[PBEsol] trigonal GaAlB2N4 (P3m1): transverse speed of sound in a polycrystal = 5.690 km/s, elastic Debye temperature = 927.4 K
[PBE] hexagonal Mn5Si3 (P63/mcm): net magnetic moment = 1.40 μB/atom
[LDA] Mg7CuO8 (P2/m): largest spin moment on one atom = 0.594 μB
[PBEsol] orthorhombic Hf3VCN3 (Amm2) (remark: doubtful: it includes the strain energy of another functional's geometry): formation energy = -1.48 eV/atom
[PBE] monoclinic Zn8S7Se (Pm), +1.5% uniaxial strain along [010]: lattice constant a = 6.667 Å, lattice constant b = 3.930 Å, lattice constant c = 12.67 Å, density = 4.135 g/cm³, mean distance to the nearest neighbour = 2.367 Å, shortest distance from S to its first shell of neighbours = 2.341 Å
[PET-OMat-S (machine-learned potential)] orthorhombic Ti2S3O (Amm2), +1.6% uniaxial strain along [010]: energy relative to the unstrained cell = 2.551 meV/atom, uniaxial stress, positive in tension = 2.909 GPa
[PBEsol+D3(BJ)] monoclinic cesium tetrachloromercurate (P21), +0.8% biaxial strain in the (010) plane (remark: doubtful: it relaxed to a cell whose proportions differ from the given one's by over 8%): volume = 31.8 Å³/atom; vs lab value: unstrained Cs2HgCl4 (Pnma): volume 35.38 Å³/atom (diffraction)
[r2SCAN] monoclinic HfTi2SiO8 (C2/m): formation energy = -3.32 eV/atom
[LAK] AsSbSTe2, two-dimensional structure (remark: doubtful): electron affinity = 5.08 eV
[r²SCAN+rVV10] rhombohedral lead(II) bromide (R-3m): volume = 35.2 Å³/atom; vs lab value: PbBr2 (Pnma): volume 30.34 Å³/atom (diffraction)
[PBEsol] Pb2SbVO6 (Pmm2), +0.5% uniaxial strain along [010]: longest distance from O to its first shell of neighbours = 2.118 Å, mean transverse strain = -0.197 %
[HSE06@PBE] antimony sulfide, two-dimensional structure, +2.4% biaxial strain in its plane: ionization energy = 6.22 eV
[PBE+D3(BJ)] Sn2S3Se (P3m1), -2% biaxial strain in the (0001) plane: volume = 22.8 Å³/atom
[vdW-DF-C09] monoclinic chromium(II) iodide (P21), +4.5% biaxial strain in the (010) plane: largest spin moment on one atom = 3.802 μB; vs lab value: unstrained CrI2 (Cmc21): ordered moment 2.95 μB (for Cr, 8 K, time-of-flight neutron powder diffraction)
[PBEsol] In2CTe (R3m), +2% biaxial strain in the (0001) plane, other dimensions held: mean distance to the nearest neighbour = 2.381 Å, shortest distance from In to its first shell of neighbours = 2.180 Å, longest distance from In to its first shell of neighbours = 2.348 Å
[PBEsol] Ruddlesden-Popper strontium orthostannate (I4/mmm), +1% biaxial strain in the (100) plane: theoretical smallest direct gap = 3.127 eV; vs lab value: unstrained Sr2SnO4 (Cmce): optical gap 4.6 eV (roughly, at an unstated temperature, by optical absorption)
[PBE] IrMn3N (Pm-3m) (remark: doubtful): formation energy = -0.23 eV/atom
[PBEsol] tetragonal Y2CuS4 (I4/mmm), on the lattice of La2CuS4 (remark: doubtful): density of states within about 0.2 eV of the Fermi level = 0.165 states/eV per atom
[PBEsol] tetragonal FeCo3Ni3Ge (P4mm), -1.2% uniaxial strain along [100]: volume = 10.7 Å³/atom
[rVV10] trigonal TiSi2C3 (P3m1): volume = 10.9 Å³/atom
[vdW-DF-C09] tetragonal Ta2MnFe (P4/mmm): theoretical band gap = 0.00 eV
[PBEsol] orthorhombic MgZr2O5 (Cmcm) (remark: doubtful: it includes the strain energy of another functional's geometry): formation energy = -3.32 eV/atom
[PET-MAD-S 1.6 (machine-learned potential)] hexagonal LuOs3B2 (P6/mmm), -0.8% biaxial strain in the (10-10) plane: energy relative to the unstrained cell = 1.747 meV/atom, mean in-plane stress, positive in tension = -2.620 GPa
[SevenNet-l3i5 (machine-learned potential)] C15 HfZn2 (Fd-3m): volume = 16.6 Å³/atom; vs lab value: volume 16.34 Å³/atom (diffraction)